Simulation summary

With PBEsol, we obtain for L21 TiFe2Al an E_f of -0.48 eV per atom.
Calculations on TaNi6Cd (P4/mmm) (on the lattice of TaNi6In) with PBEsol yield a lowest Γ-point phonon frequency excluding acoustic modes (imaginary reported as negative) of 110.3 1/cm.
Calculations on thallium fluoride (P4/nmm) (at 0.5 GPa) with r2SCAN+rVV10 yield an atomic volume of 20.0 A^3/atom. Experimentally, TlF (P4/nmm) at ambient pressure has a volume of 21.91 Å³/atom (diffraction).
With PET-MAD-S 1.6 (machine-learned potential), we obtain for calcium tungstate (P2/c) (-0.8% biaxial strain in the (100) plane) an atomic volume of 12.5 A^3/atom. In experiments on unstrained CaWO4 (I41/a), the volume is 13.04 Å³/atom (298 K, diffraction).
Calculations on TiMoS4 (R3m) with optB88-vdW yield a density of states within about 0.2 eV of the Fermi energy of 0.331 states/eV per atom.
Calculations on Ca8N2Sb2TeSe (Amm2) with PBEsol yield a theoretical bandgap energy of 0.64 eV.
Calculations on CaLaNi2Si4 (Amm2) with PBEsol yield a Debye temperature Θ_D from the average sound velocity of 464.2 K.
Calculations on BeCN2 (I-4m2) with PET-OMat-S (machine-learned potential) yield an atomic volume of 9.6 A^3/atom.
With r2SCAN, we obtain for Ge2BiGaTe5 (Cm) (on the lattice of Ge2BiSbTe5) a theoretical bandgap energy of 0.40 eV.
Calculations on Cu2AgZn (P4/mmm) (on the lattice of Pd2AgZn) with PBEsol yield a density of states within about 0.2 eV of the Fermi energy of 0.306 states/eV per atom and an average Fermi velocity of 9.866 10⁵ m/s.
With HSE06, we obtain for ReSTe (P-6m2) a density of states within about 0.2 eV of the Fermi energy of 0.715 states/eV per atom.
With r2SCAN, we obtain for NaTlS5 (Cm) an E_f of -0.42 eV per atom.